Simulation summary

[DFT-LDA] calcite-type FeBO3, +1.6% uniaxial strain along [0001], other dimensions held (remark: not the ground state): net magnetic moment μ = 0.98 μB per atom
[r2SCAN meta-GGA] bcc Fe [Im-3m]: incompressibility = 176 GPa [measured: bulk modulus = 168.3 GPa (bcc)]
[GFN1-xTB (tight binding)] rhombohedral Bi3Se4 [R-3m, no. 166], +1.6% uniaxial strain along [11-20]: strain energy per atom = -2.273 meV per atom, tension-positive uniaxial stress = -1.246 GPa
[DFT (PBEsol)] C15 ZrMo2, +1.6% uniaxial strain along [110]: calculated E_gap = 0.00 eV [measured: unstrained ZrMo2 (Laves, Fd-3m): band gap = 0 eV (a metal, no gap)]
[DFT (PBEsol)] hexagonal LaIn3Si2 [P6/mmm, no. 191]: calculated density = 6.366 g/cm3, average nearest-neighbor distance ⟨d_NN⟩ = 2.958 Å, length of lattice vector a = 5.960 Å, cell length c = 4.574 Å, average distance from the In site to its 8 nearest neighbors = 2.921 Å
[DFT (PBEsol)] SnGeS2 [Cm]: lowest zone-centre optic mode frequency (negative when imaginary) = 56.25 cm^-1
[MACE-MPA-0 (machine-learned potential)] monoclinic CoIrSi2 [P21, no. 4]: incompressibility = 268 GPa
[DFT (PBEsol)] cubic Hf3VN4 [Pm-3m, no. 221] (remark: doubtful; without LO-TO splitting): highest Γ-point phonon frequency = 566 cm^-1
[SevenNet-0 (machine-learned potential)] tetragonal Ge2ZrSnO6 [I4mm, no. 107] (remark: without LO-TO splitting): highest Γ-point phonon frequency = 852 cm^-1
[DFT (PBE)] trigonal Sc2InGaN4 [P3m1, no. 156], on the lattice of Sc2InAlN4: average nearest-neighbor distance ⟨d_NN⟩ = 2.053 Å, average distance from the Ga site to its 4 nearest neighbors = 2.033 Å
[r2SCAN meta-GGA] cubic Ti3SiC4 [P-43m, no. 215]: formation energy per atom = -0.24 eV atom⁻¹
[EDIP (force field)] hexagonal diamond Si: atomic volume = 20.0 Å³/atom [measured: Si (Fd-3m): volume = 20.02 Å³/atom (300 K, diffraction)]
[DFT (PBEsol)] PtSe2, two-dimensional crystal (remark: without LO-TO splitting): highest Γ-point phonon frequency = 230 cm^-1
[GFN1-xTB (tight binding)] NiCu7 [C2/m], -1.2% biaxial strain in the (001) plane: atomic volume = 13.5 Å³/atom
[rSCAN] orthorhombic TiVSiGe [Pmm2, no. 25]: calculated E_gap = 0.00 eV
[rSCAN] A15 Nb3Si [Pm-3n], at 4 GPa: density of electronic states g(E) within roughly 0.2 eV on either side of the Fermi level = 1.245 states/eV per atom
[PET-MAD-S 1.6 (machine-learned potential)] trigonal PbSbAsO6 [P312, no. 149], -1% biaxial strain in the (0001) plane: atomic volume = 13.7 Å³/atom
[DFT-LDA] monoclinic TiPt2PdSi4 [Pm, no. 6], -3% biaxial strain in the (001) plane: density of electronic states g(E) within roughly 0.2 eV on either side of the Fermi level = 0.580 states/eV per atom, strain energy per atom = 22.51 meV per atom, half-trace of the in-plane stress tensor (compression negative) = -8.458 GPa
[DFT (PBEsol)] orthorhombic Mg2Sn2STe3 [Pmmm, no. 47], +3% biaxial strain in the (001) plane: atomic volume = 27.8 Å³/atom
[PW91] orthorhombic FeCoPtNi [Pmmm, no. 47], -0.8% biaxial strain in the (001) plane: density of electronic states g(E) within roughly 0.2 eV on either side of the Fermi level = 0.676 states/eV per atom, mean carrier speed at the Fermi energy = 3.503 10⁵ m/s, degree of spin polarisation around E_F = -43.74 %, maximum local spin moment = 2.922 Bohr magnetons, strain energy per atom = 1.023 meV per atom, half-trace of the in-plane stress tensor (compression negative) = -1.945 GPa
[r2SCAN meta-GGA] CrCo2Al [Fm-3m]: density of electronic states g(E) within roughly 0.2 eV on either side of the Fermi level = 0.598 states/eV per atom, mean carrier speed at the Fermi energy = 2.095 10⁵ m/s, degree of spin polarisation around E_F = 94.77 %, maximum local spin moment = 1.614 Bohr magnetons
[DFT (PBEsol)] monoclinic IrCo2Pt [C2/m, no. 12], +1% biaxial strain in the (001) plane: length of lattice vector a = 8.630 Å, b-axis lattice constant = 2.672 Å, cell length c = 4.575 Å, calculated density = 16.19 g/cm3, average nearest-neighbor distance ⟨d_NN⟩ = 2.580 Å, shortest Pt nearest-neighbour distance = 2.642 Å
[DFT-LDA] hexagonal Mn6GaSn [P-6m2, no. 187], spins ferromagnetic: density of electronic states g(E) within roughly 0.2 eV on either side of the Fermi level = 1.502 states/eV per atom, degree of spin polarisation around E_F = 61.48 %, maximum local spin moment = 1.189 Bohr magnetons
[PET-MAD-S 1.6 (machine-learned potential)] TiWN2 [P3m1]: formation energy per atom = -1.12 eV atom⁻¹